DFT results

- NiKCsF6 (F-43m, no. 216): PET-OMAD-S+D3(BJ) (machine-learned potential) lowest optical-branch frequency at the BZ center (negative for an imaginary mode) 73.41 cm-1
- TiRuBa2O6 (P4/mmm, no. 123): GGA-PBEsol elastic stiffness constant C33 329.2 GPa, elastic stiffness constant C44 109.0 GPa
- Ta3N5 (Imm2, no. 44), -1.5% biaxial strain in the (001) plane: PET-OMAD-S+D3(BJ) (machine-learned potential) V/N 10.9 Å^3/atom [observed: unstrained Ta3N5 (Cmcm): volume = 12.73 Å³/atom (diffraction)]
- GaBP2 (R3m, no. 160), -4.5% biaxial strain in the (0001) plane, other dimensions held: PET-OMat-S+D3(BJ) (machine-learned potential) E_strain 50.87 meV atom⁻¹, mean in-plane stress σ_∥ (positive = tensile) -12.73 GPa